Calculated properties

According to r²SCAN, YHg (Pm-3m) has a volume of 25.6 Å³ per atom. When it is measured, the volume is 24.96 Å³/atom (diffraction). According to PET-MAD-S 1.6 (machine-learned potential), Al4AsBi3 (P-4m2) has a volume of 29.8 Å³ per atom. At the PET-OMat-S (machine-learned potential) level, marcasite FeS2 (Pnnm) shows a volume of 13.6 Å³ per atom. In experiments on it, the volume is 13.61 Å³/atom (diffraction). According to PBE, CdS (Cmc21) has a volume of 25.9 Å³ per atom. Measurements on CdS (F-43m) find a volume of 24.81 Å³/atom (diffraction).